## HfZr2N4 [Cmcm]
HSE06 hybrid DFT results
computed min. direct gap: 0.99 eV
D_calc: 8.21 g/cm³
E_hull (compound itself excluded from the hull): 55 meV per atom

## strontium peroxide [Immm]
HSE06 hybrid DFT results
computed min. direct gap: 4.33 eV
computed E_g (with SOC): 4.19 eV

## GdScGe2O7 [C2]
HSE06 hybrid DFT results
computed min. direct gap: 5.78 eV
computed E_g (with SOC): 5.78 eV

## CsSr₂Nb₃O₁₀ [P4/mmm]
HSE06 hybrid DFT results
computed min. direct gap: 3.35 eV

## CuScSe₂ [P3m1]
HSE06 hybrid DFT results
computed min. direct gap: 2.26 eV
computed E_g (with SOC): 1.46 eV

## RbRuS2 [C2/c]
HSE06 hybrid DFT results
computed min. direct gap: 1.20 eV
computed E_g (with SOC): 1.01 eV

## cubic potassium hexafluorosilicate
HSE06 hybrid DFT results
computed min. direct gap: 10.14 eV
lab value: optical gap 9.6 eV (powder, 7.3 K, exciton peak in synchrotron VUV luminescence excitation spectrum)

## rhombohedral neodymium aluminate
HSE06 hybrid DFT results
remark: 4f levels left out
computed min. direct gap: 5.80 eV
computed E_g (with SOC): 5.72 eV

## AgZn₃GaS₅ [P1]
HSE06 hybrid DFT results
computed min. direct gap: 2.86 eV

## BaTiN₂ [P4/nmm]
HSE06 hybrid DFT results
computed min. direct gap: 2.02 eV
computed E_g (with SOC): 1.79 eV
D_calc: 5.60 g/cm³
E_hull (compound itself excluded from the hull): -123 meV per atom

## K₂ZnGe₂O₆ [C222₁]
HSE06 hybrid DFT results
computed min. direct gap: 4.80 eV
computed E_g (with SOC): 4.80 eV

## Na2TiGeO5 [P4/nmm]
HSE06 hybrid DFT results
computed min. direct gap: 5.56 eV
computed E_g (with SOC): 5.37 eV
D_calc: 3.59 g/cm³
E_hull (compound itself excluded from the hull): -19 meV per atom
lab value: density 3.56 g/cm³ (single crystal, X-ray density, X-ray diffraction)

## Pb3GeO5 [P21]
HSE06 hybrid DFT results
computed min. direct gap: 3.41 eV

## TlCuHfSe3 [Cmcm]
HSE06 hybrid DFT results
computed min. direct gap: 1.28 eV

## Bi2Mg4O9 [P-3c1]
HSE06 hybrid DFT results
computed min. direct gap: 2.85 eV
computed E_g (with SOC): 2.87 eV

## KCr₃S₅ [C2/m]
HSE06 hybrid DFT results
computed min. direct gap: 2.35 eV

## arsenic triselenide [Pnma]
HSE06+D3 results
computed min. direct gap: 1.27 eV
computed E_g (with SOC): 1.15 eV
D_calc: 5.62 g/cm³
E_hull (compound itself excluded from the hull): 23 meV per atom
lab value: As2Se3 (amorphous): optical gap 1.76 eV (Tauc plot); As2Se3 (amorphous, glass): density 4.69 g/cm³; As2Se3 (phase not stated): smallest direct gap 2.2 eV (single crystal, optical absorption and photoconduction)

## Ba8Sb4H2O [I4/mmm]
HSE06 hybrid DFT results
computed min. direct gap: 1.14 eV

## InGaAsP [R3m]
HSE06 hybrid DFT results
computed min. direct gap: 0.71 eV
computed E_g (with SOC): 0.59 eV

## SbSeS₅ [P1]
HSE06 hybrid DFT results
computed min. direct gap: 2.41 eV
computed E_g (with SOC): 2.35 eV

## MgZn2Te3 [Cc]
r2SCAN meta-GGA results
computed min. direct gap: 2.15 eV
computed E_g (with SOC): 1.89 eV

## α-zinc metaphosphate [C2/c]
HSE06 hybrid DFT results
computed min. direct gap: 7.13 eV

## RhAsSe [P2₁3]
r²SCANh results
computed min. direct gap: 2.01 eV
computed E_g (with SOC): 1.56 eV
D_calc: 8.11 g/cm³
E_hull (compound itself excluded from the hull): 10 meV per atom
lab value: RhAsSe (pyrite type, Pa-3): density 8.16 g/cm³ (298 K, X-ray density)

## BaScF5 [C2/c]
HSE06 hybrid DFT results
computed min. direct gap: 8.39 eV

## MgHf(SO₄)₃ [R3c]
HSE06 hybrid DFT results
computed min. direct gap: 6.73 eV

## TlHfF5 [P21/c]
r2SCAN meta-GGA results
computed min. direct gap: 5.23 eV

## Sr₆PbO₈ [Fm3̄m]
HSE06 hybrid DFT results
computed min. direct gap: 3.14 eV
computed E_g (with SOC): 3.02 eV
D_calc: 5.41 g/cm³
E_hull (compound itself excluded from the hull): 6 meV per atom

## DyZnPO [R3̄m]
HSE06 hybrid DFT results
remark: 4f levels left out
computed min. direct gap: 2.03 eV
computed E_g (with SOC): 1.94 eV

## BaPd(SeO₃)₂ [C2/c]
HSE06 hybrid DFT results
computed min. direct gap: 3.79 eV
computed E_g (with SOC): 3.45 eV
D_calc: 4.70 g/cm³
E_hull (compound itself excluded from the hull): -18 meV per atom
lab value: band gap 2.15 eV (powder, diffuse reflectance absorption edge)

## CaZnSe₂ [Pmn2₁]
HSE06 hybrid DFT results
computed min. direct gap: 2.56 eV
computed E_g (with SOC): 2.50 eV

## zinc tin nitride [P3m1]
HSE06+D3 results
computed min. direct gap: 2.29 eV
computed E_g (with SOC): 1.99 eV
D_calc: 7.47 g/cm³
E_hull (compound itself excluded from the hull): 110 meV per atom

## K5Br4Cl [R-3m]
r²SCAN+rVV10 results
computed min. direct gap: 5.09 eV